Simulation summary

At the r2SCAN+U+rVV10 level, NiW2Cl8 (C2/m) shows a calculated lowest direct bandgap of 2.10 eV. According to HSE06, Lu10O11(SeO3)4 (C2/c) has a calculated lowest direct bandgap of 5.64 eV, a mass per unit volume of 7.68 g/cc and an energy above the lowest-energy combination of other phases of 32 meV per atom. According to HSE06, monoclinic Ti(TeO3)2 (P21) has a calculated lowest direct bandgap of 4.16 eV. According to r2SCANh, ZnInSnN3 (Cm) has a calculated lowest direct bandgap of 0.64 eV and a mass per unit volume of 6.71 g/cc. At the HSE06 level, hexagonal Ca2Zn2P2Te (P63/mmc) shows a calculated lowest direct bandgap of 1.41 eV. According to PBE, hexagonal LiMoON (P63mc) has a calculated lowest direct bandgap of 1.12 eV. At the HSE06 level, rhombohedral Ba2La6O11 (R-3m) shows a calculated lowest direct bandgap of 4.08 eV. According to HSE06, orthorhombic Cs2RhH5 (Cmcm) has a calculated lowest direct bandgap of 2.53 eV. At the r2SCANh level, tetragonal Mg3Zn2As2Te2 (P-4m2) shows a calculated lowest direct bandgap of 1.62 eV and a mass per unit volume of 4.28 g/cc. At the r2SCAN level, tetragonal Ba2YCu3O6 shows a calculated lowest direct bandgap of 0.57 eV. At the HSE06 level, monoclinic Bi2AlO2F5 (C2/m) shows a calculated lowest direct bandgap of 4.71 eV and a calculated E_g^SOC of 4.36 eV. At the HSE06 level, cubic TlTaXeCl6 (F-43m) shows a calculated lowest direct bandgap of 3.58 eV. According to HSE06, monoclinic arsenic trioxide (As2O3) (Cc) has a calculated lowest direct bandgap of 5.35 eV. As measured, As2O3 (monoclinic, P21/c) has a band gap of 4.0 eV. At the HSE06 level, PbTiSiO5 (C2/c) shows a calculated lowest direct bandgap of 3.25 eV. At the r2SCAN+rVV10 level, tetragonal rubidium pentafluoroaluminate (Rb2AlF5) (P4/mmm) shows a calculated lowest direct bandgap of 7.10 eV. At the PBE level, Ruddlesden-Popper K3Zn2F7 shows a calculated lowest direct bandgap of 5.24 eV. According to PBE0, cubic YAlF6 (Fm-3m) has a calculated lowest direct bandgap of 10.34 eV, a mass per unit volume of 3.04 g/cc and an energy above the lowest-energy combination of other phases of -5 meV per atom. According to HSE06, orthorhombic K3GaAs2 (Ibam) has a calculated lowest direct bandgap of 1.28 eV. At the HSE06 level, Mg2SiO4 (Cmc21) shows a calculated lowest direct bandgap of 6.75 eV. In the lab, Mg2SiO4 (forsterite, Pnma) shows a band gap of 8.7 eV (300 K, normal-incidence specular reflectance). At the HSE06 level, orthorhombic IrVO4 (Cmcm) shows a calculated lowest direct bandgap of 1.95 eV. According to HSE06, Rb3AlP2 (Ibam) has a calculated lowest direct bandgap of 1.20 eV. At the r2SCAN level, cuprite cuprous oxide shows a calculated lowest direct bandgap of 0.79 eV. In experiments on it, the band gap is 2.17 eV (300 K, direct). According to HSE06, trigonal In4As2Se3 (P3m1) has a calculated lowest direct bandgap of 0.39 eV. According to r2SCANh, hexagonal LaYI3Cl3 (P-6) has a calculated lowest direct bandgap of 3.58 eV, a mass per unit volume of 4.79 g/cc and an energy above the lowest-energy combination of other phases of 85 meV per atom. At the HSE06 level, tetragonal KOH·2H2O (P42mc) shows a calculated lowest direct bandgap of 6.28 eV. At the HSE06 level, LiYP2Se6 (R3) shows a calculated lowest direct bandgap of 2.68 eV. At the r2SCAN level, rhombohedral NiTiS3 (R-3) shows a calculated lowest direct bandgap of 0.58 eV. At the HSE06 level, orthorhombic sodium hexafluorozirconate (Na2ZrF6) (Fddd) shows a calculated lowest direct bandgap of 9.07 eV. According to r2SCAN+rVV10, rhombohedral chromium(III) chloride has a calculated lowest direct bandgap of 2.49 eV. Experiment gives CrCl3 (R-3) an optical gap of 1.76 eV (single crystal, low-temperature absorbance). At the HSE06 level, trigonal RbAu3S2 (P-3m1) shows a calculated lowest direct bandgap of 2.73 eV. According to r2SCAN+rVV10, Cr2ZrO8 (P-3m1) (no spin) has a calculated lowest direct bandgap of 2.43 eV. At the r2SCAN+D4 level, rhombohedral Li3MoBr6 (R32) shows a calculated lowest direct bandgap of 2.33 eV.